First-principles data

TiW intermetallic (No. 221), ε_biax = +0.5% in the (001) plane by PW91 → volume per atom 16 Å^3/atom
rocksalt potassium bromide (No. 225) by SevenNet-0+D3(BJ) (machine-learned potential) → volume per atom 35 Å^3/atom [experiment: volume = 35.94 Å³/atom (diffraction)]
ordered In0.5Ga0.5Te (No. 160) by PET-OMAD-S+D3(BJ) (machine-learned potential) → volume per atom 30 Å^3/atom
ordered Hg0.5Zn0.5S0.5Te0.5 (No. 160) by PET-OMat-S (machine-learned potential) → volume per atom 28 Å^3/atom